Computed values

Crystal & Space group & System & measured & Theory & Remark & Result \\
\hline
Fe3PbSeO8 & Fdd2 & - & - & PBE+U & - & largest atomic spin magnetic moment 4.210 Bohr magnetons \\
GeSiTaZr & Pmm2 & at a pressure of 16 GPa & - & DFT-PBE & - & a-axis length 3.679 angstrom; unit-cell parameter b 7.519 angstrom; cell length c 4.593 angstrom; mass per unit volume 9.747 g/cm³; average nearest-neighbor distance ⟨d$_{NN}$⟩ 2.612 angstrom; distance from silicon to the closest atom in its first coordination shell 2.586 angstrom \\
Hf$_3$S$_4$Se$_2$ & - & 2D form, biaxial strain ε$_∥$ = -0.75% & - & WC & doubtful & E$_{vac}$ − E$_{CBM}$ 5.01 eV \\
Ta$_2$O$_5$ (tantalum oxide) & Cmmm & ε$_{biax}$ = +0.5% in the (001) plane & - & mBJ & - & m$_h$* (harmonic average over directions) 2.801 m0 \\
Li3OBr & Pm-3m & on the lattice of Li3OCl & - & DFT (LDA) & - & lowest ω$_{opt}$(Γ) (< 0 if imaginary) 197.7 1/cm \\
51R-CSi & - & +1.5% strain applied along the [0001] axis & unstrained CSi (51-layer polytype, R3m): volume 10.34 Å³/atom (diffraction) & Tersoff (force field) & - & average volume per atom 10.2 A^3/atom \\
MnZn intermetallic & Pm$\bar{3}$m & ε$_{biax}$ = +2% in the (110) plane & unstrained MnZn (Pm-3m): volume 14.47 Å³/atom (diffraction) & DFT-PBEsol & - & average volume per atom 13.1 A^3/atom \\
Na$_2$ZnHfO$_4$ (sodium zinc hafnium oxide) & C2/m & sheared by +3.6% between the [010] and [100] axes & - & DFT-PBEsol & - & lowest ω$_{opt}$(Γ) (< 0 if imaginary) 101.6 1/cm \\
CoCuSi$_4$ (cobalt copper silicide) & R$\bar{3}$m & - & - & DFT-PBEsol & - & electronic DOS in a window of about ±0.2 eV centered on the Fermi energy 0.274 states/eV per atom \\
B$_2$F$_8$LiNa & Amm2 & ε$_{biax}$ = -1% in the (010) plane & - & DFT-PBEsol & - & first-shell B bond distance (max.) 1.417 angstrom \\
Hf$_2$ZrTiN$_4$ (hafnium zirconium titanium nitride) & Cmmm & sheared by +5.4% between the [001] and [010] axes & - & PW91 & - & electronic DOS in a window of about ±0.2 eV centered on the Fermi energy 0.361 states/eV per atom \\
YAl$_2$N$_3$ (yttrium aluminum nitride) & Immm & - & - & DFT-PBEsol & - & calculated E$_{gap}$ 1.26 eV \\
TiSiO4 & F-43m & - & - & WC & - & average volume per atom 20.5 A^3/atom \\
ordered Hf$_{0.5}$Ti$_{0.5}$N & P4/nmm & - & - & PET-MAD-S 1.6 (machine-learned potential) & - & G$_{VRH}$ 138.9 GPa; polycrystalline Young's modulus (Hill) 346.4 GPa; second-order elastic constant C$_{11}$ 424.9 GPa; second-order elastic constant C$_{12}$ 204.3 GPa; second-order elastic constant C$_{13}$ 88.42 GPa; second-order elastic constant C$_{33}$ 447.1 GPa \\
TiMo intermetallic & Pm$\bar{3}$m & - & - & MS2 & - & average volume per atom 15.6 A^3/atom \\
CoGeNiSi & P2$_1$/m & +2.25% [001] uniaxial strain, lateral dimensions fixed & - & DFT-PBE & - & calculated E$_{gap}$ 0.00 eV \\
Co$_3$Cu$_3$Cd$_2$N$_2$ (cobalt copper cadmium nitride) & P$\bar{4}$m2 & ε$_{biax}$ = +1.6% in the (001) plane & - & DFT-r2SCAN & - & magnetization M 0.30 μB/atom \\
HfSe2 & - & sheet, +2% biaxial strain in its plane & - & DFT-PBE & - & ionisation energy 5.74 eV \\
MoVN2 & Pmm2 & - & - & DFT-r2SCAN & - & electronic DOS in a window of about ±0.2 eV centered on the Fermi energy 0.469 states/eV per atom; average Fermi velocity 3.831 10⁵ m/s \\
cubic F$_3$KMn & - & - & density 3.395 g/cm³ (perovskite, pycnometry), a = 4.182 Å (cubic perovskite, X-ray diffraction) & DFT-PBEsol & - & mass per unit volume 3.471 g/cm³; average nearest-neighbor distance ⟨d$_{NN}$⟩ 2.255 angstrom; a-axis length 4.165 angstrom; average nearest-neighbor distance at the 12-coordinate K site 2.945 angstrom \\
Rh4SiAs & R-3m & - & - & DFT-PBEsol & - & ΔE$_f$ -0.57 eV atom⁻¹ \\
RuCoNiSi$_6$ (ruthenium cobalt nickel silicide) & P3m1 & sheared by +2.25% between the [11$\bar{2}$0] and [0001] axes & - & optB88-vdW & - & electronic DOS in a window of about ±0.2 eV centered on the Fermi energy 0.362 states/eV per atom \\
Be$_2$Mg$_2$Se$_3$Te & R3m & - & - & DFT-PBEsol & - & calculated E$_{gap}$ 0.92 eV \\
BaCaZr$_2$O$_6$ (barium calcium zirconium oxide) & P4/mmm & - & - & HSE06@PBE & - & calculated E$_{gap}$ 5.09 eV \\
ZrGeO4 & Cmmm & +1% uniaxial strain along [100] & - & PET-OMAD-S (machine-learned potential) & - & strain energy 1.156 meV/atom; uniaxial stress σ (positive in tension) 3.297 GPa \\
ScCu$_2$InO$_4$ (scandium copper indium oxide) & P$\bar{3}$m1 & - & - & DFT (LDA) & - & average volume per atom 12.6 A^3/atom \\
SrFe2As2 & I4/mmm & - & - & DFT-PBEsol & - & ΔE$_f$ -0.60 eV atom⁻¹ \\
PtPdNi$_2$Si$_4$ (platinum palladium nickel silicide) & Pm & under biaxial strain of +2.4% in the (010) plane, other dimensions fixed & - & MACE-MPA-0 (machine-learned potential) & - & strain energy 16.20 meV/atom; average in-plane stress (tensile positive) 7.512 GPa \\
SnSiO4 & Pc & +2% uniaxial strain along [010] & - & DFT-PBEsol & - & first-shell Sn bond distance (max.) 1.946 angstrom; mean strain normal to the load axis -0.350 % \\
Sc2ZnPb & P4/mmm & - & - & SevenNet-l3i5 (machine-learned potential) & - & average volume per atom 21.6 A^3/atom \\
CoAl$_4$O$_7$ (cobalt aluminum oxide) & C2/c & - & - & PBE+U & - & largest atomic spin magnetic moment 2.750 Bohr magnetons \\
MgO (magnesium oxide) & P6$_3$/mmc & - & MgO (Fm-3m): volume 9.35 Å³/atom (300 K, diffraction) & rSCAN & - & average volume per atom 18.0 A^3/atom \\